zinc-blende GaN (space group F-43m), at 3 GPa / PBE / theoretical electronic band gap 1.65 eV [lab value: GaN (zincblende, F-43m) at ambient pressure: band gap 3.23 eV (direct, modulated photoreflectance)]
SrBr$_{2}$ (strontium bromide) (space group Fm$\bar{3}$m, #225), at the lattice parameters of SrCl$_{2}$ / GW (G₀W₀@PBE) / theoretical electronic band gap 6.43 eV
GeTiO$_{4}$ (space group P$\bar{4}$2$_{1}$m, #113) / RPBE / theoretical electronic band gap 1.61 eV
AlGaInAs$_{3}$ (space group P3m1, #156), at the lattice parameters of InGaAlP$_{3}$ / LDA / theoretical electronic band gap 0.54 eV
AlGaAsSb (space group R3m, #160) / HSE06@PBE / theoretical electronic band gap 0.84 eV
HfZrGe2O8 (space group C2/m) / HSE06@PBE / theoretical electronic band gap 3.14 eV
HfSc$_{2}$SrO$_{6}$ (space group R32, #155) / WC / theoretical electronic band gap 2.84 eV
PbCdS2 (space group P3m1), at 3 GPa / PBE0 / theoretical electronic band gap 2.28 eV
Mg$_{4}$SeTe$_{3}$ (space group P3m1, #156), -0.75% isotropic strain within the (0001) plane / r2SCAN+rVV10 / theoretical electronic band gap 2.48 eV
BiGeSbTe₄ (space group R-3m, No. 166) / r2SCAN / theoretical electronic band gap 0.59 eV [lab value: band gap 0.2 eV (trigonal)]
MoWSe$_{4}$ (space group P$\bar{6}$m2, #187), +2% isotropic strain within the (0001) plane / PBEsol / theoretical electronic band gap 0.74 eV [lab value: Mo0.5W0.5Se2 (monolayer, P63/mmc): optical gap 1.57 eV (monolayer, 300 K, photoluminescence)]
cubic perovskite cesium germanium iodide / GW (G₀W₀@LDA) / theoretical electronic band gap 1.06 eV [lab value: CsGeI3 (phase not stated): band gap 1.6 eV (298 K, direct, p-type, approximate)]